DFT results

compound & space group & case & method & remark & result & experiment \\
\hline
Co$_2$Zr$_2$AsSb & R3m & - & DFT (r2SCAN) & - & calculated energy band gap 1.2 eV & - \\
B20 manganese monosilicide & - & +0.8% [111] uniaxial strain & DFT (LDA) & - & lattice parameter along the a axis 4.442 Å; mass per unit volume 6.294 g/cm^3; average nearest-neighbor distance 2.247 Å; shortest Mn–neighbor distance in the first coordination shell 2.243 Å; largest Mn–ligand distance in the first coordination shell 2.740 Å; ⟨ε$_⊥$⟩ -0.164 % & unstrained MnSi (P213): density 5.9 g/cm³ (given as specific gravity); unstrained MnSi (cubic, P213): a = 4.557 Å \\
Al$_2$PAs & P3m1 & - & GFN1-xTB (tight binding) & without LO-TO splitting & highest Γ-point phonon frequency 389 cm⁻¹ & - \\
wurtzite GaAs & P63mc & - & PBEsol+D3(BJ) & - & single-crystal elastic constant C13 30.53 GPa; single-crystal elastic constant C33 156.5 GPa; single-crystal elastic constant C44 33.91 GPa; Poisson's ratio ν$_H$ in the Hill approximation 0.253; H$_V$ (empirical estimate) 6.366 GPa; longitudinal sound velocity v$_l$ (polycrystalline) 4.883 km s⁻¹ & GaAs (F-43m): Poisson's ratio 0.24, Vickers hardness 6.8 GPa (load 0.5 N, 295 K), longitudinal speed of sound 5.24 km/s \\
tetragonal PTO & P4mm & +1.5% isotropic strain within the (100) plane & PBEsol+U & - & lowest Γ-point phonon frequency excluding acoustic modes (imaginary reported as negative) 52.69 cm⁻¹ & - \\
fluorite cadmium(II) fluoride & Fm$\bar{3}$m & - & TASK & - & calculated energy band gap 5.5 eV & band gap 8.0 eV (approximate) \\
Ge3SiO8 & P2/m & +2% biaxial strain in the (100) plane & DFT-PBE & - & average volume per atom 10 Å³ per atom & - \\
WTaAg2 & Imm2 & - & DFT-PBE & - & DOS near E$_F$ (about ±0.2 eV) 0.937 states/eV per atom; mean carrier speed at the Fermi energy 2.727 10⁵ m/s & - \\
cubic double perovskite Sr2MnMoO6 & Fm-3m & - & hybrid DFT (HSE06) & doubtful: differences from other cells or methods may come from unequal k-meshes, smearings or other settings & largest local spin magnetic moment μ$_{spin}$ 4.016 Bohr magnetons & Sr2MnMoO6 (P21/c): ordered moment 4.17 μB (for Mn, 1.8 K, neutron powder diffraction) \\
PbSi$_3$ & C2/m & in the SnSi$_3$ lattice & DFT (r2SCAN) & - & average nearest-neighbor distance 2.392 Å; ⟨d$_{NN}$⟩ (Pb site, 4-fold coordination) 2.671 Å & - \\
Cd$_6$S$_3$SeTe$_2$ & P3m1 & - & PET-OMAD-S (machine-learned potential) & - & ΔH$_f$ -0.5 eV atom⁻¹ & - \\
rutile stannic oxide & P4$_2$/mnm & +2% isotropic strain within the (001) plane & PET-MAD-S 1.6 (machine-learned potential) & - & average volume per atom 12 Å³ per atom & unstrained SnO2 (P42/mnm): volume 11.92 Å³/atom (diffraction) \\